At the PET-OMAD-S (machine-learned potential) level, NaPb3 (space group Pm-3m) shows a V/N of 28.6 Å^3/atom. As measured, NaPb3 (Pm-3m) has a volume of 29.13 Å³/atom (diffraction).
At the DFT-LDA level, beta-lithium aluminide (space group #227) (+2% [110] uniaxial strain, lateral dimensions fixed) shows a density of electronic states g(E) within roughly 0.2 eV on either side of the Fermi level of 0.173 states/eV per atom, a Fermi velocity averaged over the Fermi surface of 5.617 10⁵ m/s, a strain energy per atom of 2.231 meV/atom and a uniaxial stress σ (positive in tension) of 2.285 GPa.